Q: What does PET-OMat-S+D3(BJ) (machine-learned potential) give for C18H10Br2N2O4 [P2_1/c, No. 14]?
A: The cell volume per atom is 10.5 Å3/atom.
Experimentally, C18H10Br2N2O4 (P21/c) has a volume of 11.17 Å³/atom (298 K, diffraction).

Q: What does PET-MAD-S 1.6 (machine-learned potential) give for CsY2TlSe4 [P-6m2]?
A: The cell volume per atom is 30.9 Å3/atom.

Q: What does OFR2 give for PtNi7B4 (platinum nickel boride) [Cmm2, No. 35]?
A: The cell volume per atom is 9.0 Å3/atom.

Q: What does DFT-PBEsol give for Hf3NbCN3 [Amm2, No. 38] (-1.5% biaxial strain in the (001) plane)?
A: The cell volume per atom is 11.1 Å3/atom.